DFT results

At the DFT (LDA) level, a nanosheet of Mo1 S2 Se2 W1 (remark: doubtful) shows an E_vac − E_VBM of 5.5 eV.
According to r2SCAN0, a neutral antimony interstitial in K1 Sb1 Sn1 [No. 186] (cell size N_atoms = 24) (remark: doubtful) has a net μ_spin per cell of 0.500 Bohr magnetons and a largest local magnetic moment (spin contribution) of 0.142 Bohr magnetons.
According to DFT-PBEsol, the (110) surface plane of Al1 La1 Mg1 Ni1 [No. 36] (film thickness 4.0 Å) has a work function Φ of 3.5 eV.
According to SevenNet-0 (machine-learned potential), B1 Cs1 F4 [No. 62] has a formation enthalpy of -3.0 eV/atom. When it is measured, the formation enthalpy is -1888 kJ/mol (298.15 K, National Bureau of Standards critical evaluation of thermochemical measurements).
At the DFT-r2SCAN level, Bi1 Ca1 Cl1 S2 [No. 12] shows a calculated max. energy gap near E_F of 2.356 eV and a calculated HOMO-LUMO gap of 2.356 eV.
According to MACE-MPA-0 (machine-learned potential), the (001) surface plane of Au1 Bi4 Pd1 [No. 14] (film thickness 10.2 Å) has a surface energy σ of 0.3 J/m2.
According to DFT-HSE06, a scandium-on-yttrium substitution in Ca3 La1 Te8 Y3 [No. 166] (1 of 6 replaced) has a DOS within ~0.4 eV of E_F of 0.301 states/eV per atom.
According to DFT-PBEsol, an iodine-on-chlorine substitution in Ag1 Bi2 Cl1 Se3 [No. 11] (1 of 4 replaced) has an energy of substitution of 0.8 eV.
According to DFT-PBEsol, the (100) surface plane of Au1 Cs1 H3 [No. 139] (film thickness 9.3 Å) has a surface energy σ of 0.2 J/m2.
At the TASK level, a molybdenum-on-tellurium substitution in alpha-TeO2 (12.5% Mo-doped) shows a net μ_spin per cell of 2.001 Bohr magnetons and a largest local magnetic moment (spin contribution) of 1.774 Bohr magnetons.
At the DFT-PBEsol level, Ta6NbCo6 [R-3m] shows a formation enthalpy of -0.3 eV/atom.
According to HISS, the (11-20) surface plane of Bi2 Sb2 Te3 [No. 166] (film thickness 10.9 Å) has a calculated energy gap of 0.0 eV.
According to WC, Ta [Pm-3n] (remark: doubtful: the average over energy may be far from the value at the Fermi level itself, and can even change the other way) has a DOS within ~0.4 eV of E_F of 1.099 states/eV per atom.
At the PBEsol+DMFT level, the (001) surface plane of Co5 Se8 [No. 216] (film thickness 4.8 Å) shows a largest long-lived d-shell local moment in the paramagnetic state of 0.380 Bohr magnetons, a largest instantaneous d-electron local moment of 1.509 Bohr magnetons and a quasiparticle mass enhancement 1/Z of 1.451.
According to DFT-HSE06, the (10-10) surface plane of In3 Mg3 Ni1 Rh2 [No. 189] (film thickness 19.6 Å) has a work function Φ of 4.1 eV.
At the r2SCAN-L level, Nb2 Ru3 [No. 139] shows a calculated energy gap of 0.0 eV. Experiment gives Nb2 Ru3 (phase not stated) a band gap of 0 eV (a metal, no gap).
At the PET-OMat-S (machine-learned potential) level, Lu1 Ni2 Ru4 Y5 [No. 139] shows a mean atomic volume of 19 A^3/atom.
According to DFT-PBEsol, the (100) surface plane of Pd1 Te5 [No. 10] (film thickness 15.3 Å) has a DOS within ~0.2 eV of E_F of 0.583 states/eV per atom.
At the DFT-PBEsol level, a tin-on-aluminum substitution in beta-Mn-type Mo3Al2C (1 of 16 replaced) (remark: doubtful: the cells may differ in a second way, such as a distortion that only some of them made, so their differences needn't come from the stated change) shows a DOS within ~0.4 eV of E_F of 0.651 states/eV per atom.
At the SG4 level, Cd2 Ga8 S1 Sb8 Te1 [No. 6] shows a mean atomic volume of 29 A^3/atom.
According to DFT-PBEsol, CaSc2Zn9 [C2/m] has a formation enthalpy of -0.3 eV/atom.
At the DFT-PBEsol level, neutral interstitial helium in D019 TiAl3 (aluminum-rich, 48 atoms/cell) shows a defect formation enthalpy ΔH_f of 3.2 eV.
At the DFT-PBEsol level, Cu1 Nb5 [No. 123] shows a lowest zone-centre optic mode frequency (negative when imaginary) of 83.09 cm-1.
According to DFT-PBEsol, neutral interstitial boron in In2 Sc1 Zn1 [No. 123] (32-atom supercell, referenced to the pure elements) (remark: doubtful) has a defect formation enthalpy ΔH_f of 1.6 eV.
At the DFT-r2SCAN level, a silicon-on-arsenic substitution (site 1 of 3) in As3 Br1 O6 Pb2 [No. 11] (1 of 12 replaced) shows a net μ_spin per cell of 1 Bohr magnetons.
According to DFT-PBEsol, a tellurium-on-arsenic substitution in As1 Ga6 N2 P3 [No. 156] (1 of 4 replaced) (remark: doubtful: the moment doesn't fit the electron count, so bands are partly filled on this k-mesh) has a net μ_spin per cell of 0.550 Bohr magnetons and a largest local magnetic moment (spin contribution) of 0.034 Bohr magnetons.
According to DFT-PBEsol, Co2 Ge7 Ni6 Si1 Y4 [No. 121] has a net spin moment of 0.1 μB per atom.
According to DFT-HSE06, Bi2 Ca1 O4 [No. 43] has an electron effective mass of 0.47 m_e.
According to DFT-PBEsol, the (11-20) surface plane of Cl6 Cs1 Li1 Sn1 [No. 149] (film thickness 13.0 Å) has a surface energy σ of 0.2 J/m2.
At the DFT (LDA) level, a neutral W vacancy in HfWCr4 [F-43m] (24-atom cell) shows a DOS within ~0.4 eV of E_F of 0.929 states/eV per atom.
At the r2SCAN+D3(BJ) level, a nanosheet of Te1 Zr1 [No. 129] (3L) shows an energy of cleavage of 0.6 J/m2.
At the DFT (LDA) level, the (11-20) surface of Ti4C2SSe [P-6m2] (6.4 Å film) (remark: doubtful: it includes the strain energy of another functional's geometry) shows a surface energy σ of 2.5 J/m2.